Computed values

compound	symmetry	case	lab value	theory	remark	result
Cu3 Ni1 Pt2	P-3m1	-	-	MACE-MPA-0 (machine-learned potential)	-	polycrystalline shear modulus in the Voigt-Reuss-Hill approximation 69.51 GPa; Hill-averaged Young's modulus 184.5 GPa; elastic stiffness constant C11 306.5 GPa; elastic stiffness constant C12 138.1 GPa; elastic stiffness constant C13 112.5 GPa; elastic stiffness constant C33 270.1 GPa
SbNbAs2F2	P-6m2	-	-	rev-vdW-DF2	-	formation energy from the elements -0.75 eV atom⁻¹
Br1 Sb1 Sn2	P-6m2	using the Sn2SbCl cell parameters	-	DFT-LDA	doubtful: differences from other cells or methods may come from unequal k-meshes, smearings or other settings	polycrystalline shear modulus in the Voigt-Reuss-Hill approximation 13.35 GPa; Hill-averaged Young's modulus 37.04 GPa; elastic stiffness constant C11 63.16 GPa; elastic stiffness constant C12 46.77 GPa; elastic stiffness constant C13 53.22 GPa; elastic stiffness constant C33 59.04 GPa
Ge2 Hf1 N4	P2_1/m	-	-	PBE+rVV10L	doubtful: it includes the strain energy of another functional's geometry	formation energy from the elements -0.55 eV atom⁻¹
ordered Hf0.5Ti0.5Se2	P2_1/m	-	-	r²SCAN	-	formation energy from the elements -1.28 eV atom⁻¹
NaCl-type thallium monobromide	-	-	TlBr (Pm-3m): band gap 2.68 eV	HSE06@PBE	-	calculated VBM–CBM gap 2.52 eV
ordered Na0.5Li0.5Cl0.5Br0.5	R3m	external pressure of 1.5 GPa	-	GGA-PBE	-	relative volume change -5.256 %
defect chalcopyrite cadmium selenogallate	-	biaxially strained by -3% in the (001) plane	unstrained CdGa2Se4 (I-4): electron mass 0.14 m_e (single crystal, 13 K, analysis of measured exciton spectra)	rSCAN	-	average electron effective mass 0.16 m₀
CrMoB4	P-6m2	-	-	TPSS	doubtful: it includes the strain energy of another functional's geometry	formation energy from the elements -0.42 eV atom⁻¹
As1 B6 N5	P-6m2	-	-	rev-vdW-DF2	-	hole effective mass m_h* harmonically averaged over directions 0.424 m₀
I6 K4 Pb1	Pbam	-	-	HSE06@PBE	-	calculated VBM–CBM gap 3.85 eV
4H-ZnS	P63mc	+1.6% biaxial strain in the (0001) plane	unstrained ZnS (F-43m): highest zone-centre phonon 277 cm⁻¹ (Raman scattering at room temperature)	GGA-PBE	without LO-TO splitting	highest Γ-point phonon frequency 321 cm⁻¹
ordered Hf0.4Ti0.6N	I4/mmm	-	-	r²SCAN	-	formation energy from the elements -1.97 eV atom⁻¹
ordered Co2Si0.75Ge0.25	Pm	under uniaxial strain of -2% in the [010] direction	-	GGA-PBEsol	-	volume 10.4 Å³/atom
Ge2 Li1 N3	Cmc2_1	-	-	DFT-LDA	-	hole effective mass m_h* harmonically averaged over directions 0.812 m₀
C1 Hf3 N4 Zr2	R3m	biaxially strained by +1% in the (10-10) plane	-	MACE-MPA-0 (machine-learned potential)	-	energy difference ΔE with respect to the unstrained lattice 3.598 meV atom⁻¹; mean in-plane stress σ_∥ (positive = tensile) 4.727 GPa
nordenskiöldine (CaB2SnO6)	-	-	volume 10.96 Å³/atom (diffraction)	GGA-PBE	-	volume 11.4 Å³/atom
Cs4 O6 Se1 W1	P3	-	-	DFT-LDA	-	density ρ 5.030 g/cm³; average nearest-neighbor distance ⟨d_NN⟩ 2.162 angstrom; unit-cell parameter a 6.566 angstrom; lattice constant c 7.873 angstrom; mean bond length between the Se site and its 3 nearest neighbours 1.710 angstrom
rock salt zirconium(IV) carbide	Fm-3m	-	shear modulus 172 GPa (single crystal, 298 K, carbon-deficient, C/Zr 0.89-0.94), Young's modulus 400 GPa (ceramic, typical value), C11 472 GPa (rock salt, single crystal), C12 100 GPa (roughly, at room temperature, from phonon dispersion curves), C44 159 GPa (rock salt, single crystal), Poisson's ratio 0.196 (cubic, polycrystal, 293 K)	MACE-MPA-0 (machine-learned potential)	-	polycrystalline shear modulus in the Voigt-Reuss-Hill approximation 187.9 GPa; Hill-averaged Young's modulus 459.8 GPa; elastic stiffness constant C11 528.4 GPa; elastic stiffness constant C12 151.7 GPa; elastic stiffness constant C44 187.6 GPa; ν_VRH 0.224
ordered Sn0.5Ge0.5Si2N4	Pm	biaxially strained by +0.5% in the (001) plane	-	HSE06@PBE	-	calculated VBM–CBM gap 3.99 eV
Ni6MoSi6	P6/mmm	-	-	GFN1-xTB (tight binding)	-	lowest q = 0 optical phonon frequency ν_opt (minus sign if imaginary) -101.8 cm⁻¹
rock salt hafnium(III) nitride	-	-	formation enthalpy -88.2 kcal/mol (B1, 298 K)	GGA-PBE	-	formation energy from the elements -1.73 eV atom⁻¹
ordered Mg0.375Zn0.625O	P3m1	under uniaxial strain of +1% in the [1-100] direction	-	HSE06@PBE	-	calculated smallest valence-to-conduction band gap at the same k-point 2.897 eV
Hg1 Pb1 Se2	P3m1	-	-	GGA-PBE	-	volume 35.4 Å³/atom
Gd2TiN3	Immm	-	-	GGA-PBEsol	-	formation energy from the elements -1.68 eV atom⁻¹
Co1 Fe1 Pt2	Pmmm	-	-	PET-OMat-S (machine-learned potential)	-	volume 13.1 Å³/atom
SnSe (stannous selenide)	P6_3/mmc	-	SnSe (Fm-3m): volume 27.27 Å³/atom (diffraction)	DFT-LDA	-	volume 25.6 Å³/atom
Al9 Ta1 Ti1 W1	Fmm2	-	-	PET-OMat-S (machine-learned potential)	-	lowest q = 0 optical phonon frequency ν_opt (minus sign if imaginary) 88.59 cm⁻¹
S (elemental sulfur)	P3_121	-	S (Fddd): volume 25.76 Å³/atom (298 K, diffraction)	GGA-PBEsol	-	volume 24.9 Å³/atom
ZnSiN2	P3m1	-1.6% uniaxial strain along [1-100]	-	PET-OMAD-S (machine-learned potential)	-	volume 10.4 Å³/atom
Br1 Cl5 Na6	Cmmm	biaxially strained by -1.5% in the (010) plane	-	SevenNet-l3i5 (machine-learned potential)	-	volume 23.3 Å³/atom
NbTiO4	I-4m2	-	-	SevenNet-0 (machine-learned potential)	-	volume 12.7 Å³/atom